Task: estimate the r2SCAN result for W2ZnO4 (Fd-3m) ((111) in-plane biaxial strain of -1.5%).
Answer: lowest optical phonon frequency at Γ (imaginary shown as negative) -408.1 1/cm

Task: estimate the r2SCAN+D3(BJ)-ATM result for Ba2YO3F (P4/nmm).
Answer: direction-averaged optical dielectric constant 3.466, mean long-wavelength refractive index 1.862 and birefringence (ne − no) -0.023

Task: estimate the SCAN result for NiPd3In4 (Im-3m).
Answer: calculated energy gap 0.00 eV

Q: What does PET-OMat-S (machine-learned potential) give for NbFeIr6 (P-6m2) (remark: not the ground state)?
A: The transverse sound velocity vt of the polycrystalline aggregate is 2.689 km/s and the Debye temperature from elastic wave velocities is 365.5 K.

Q: What does PBEsol give for B4N3P (Cm) (remark: doubtful)?
A: The direction-averaged optical dielectric constant is 6.988 and the mean long-wavelength refractive index is 2.643.

Task: estimate the SG4 result for B2 CoGa (under 9 GPa).
Answer: average DOS within approximately ±0.2 eV of the Fermi level 0.659 states/eV per atom and average vF 2.750 10⁵ m/s

Q: What does mBEEF give for MgIn2ZrN4 (I-42m)?
A: The enthalpy of formation is -0.72 eV per atom.

Task: estimate the MACE-MPA-0 (machine-learned potential) result for Sr2AuN (R-3m).
Answer: Voigt–Reuss–Hill shear modulus 24.08 GPa, VRH Young's modulus 61.34 GPa, C11 76.26 GPa, C12 29.67 GPa, C13 30.70 GPa and C33 71.63 GPa

Q: What does PBEsol give for silver orthotellurate (R-3)?
A: The lowest optical phonon frequency at Γ (imaginary shown as negative) is 50.97 1/cm.

Q: What does DSH give for ordered Ba0.5Sr0.5MoO4 (Pm) (under biaxial strain of +1.6% in the (100) plane, other dimensions fixed)?
A: The calculated minimum direct band gap is 7.684 eV.
Experimentally, Ba0.5Sr0.5MoO4 (alloy, I41/a) has a band gap of 4.71 eV (nanostructure, UV-visible absorption).

Q: What does HISS give for LaGaAl3 (Fmm2)?
A: The calculated energy gap is 0.00 eV.

Q: What does optB86b-vdW give for AgPSe (Pnma) (remark: doubtful: it includes the strain energy of another functional's geometry)?
A: The enthalpy of formation is 0.00 eV per atom.

Task: estimate the r2SCAN result for IrPt2Fe (Pmmm) (remark: not the ground state).
Answer: average DOS within approximately ±0.2 eV of the Fermi level 1.049 states/eV per atom, average vF 3.131 10⁵ m/s, spin polarisation of the electronic states near the Fermi level 6.70 % and max. atomic spin moment ms 3.322 μ_B

Task: estimate the PBEsol result for NaBSiS4 (I-4) (remark: doubtful).
Answer: CBM effective mass 0.71 m0

Q: What does PBEsol+D3 give for CaGaH5 (F-43m)?
A: The enthalpy of formation is -0.29 eV per atom.

Q: What does PET-OMAD-S (machine-learned potential) give for CoN (F-43m)?
A: The volume per atom is 9.2 Å3/atom.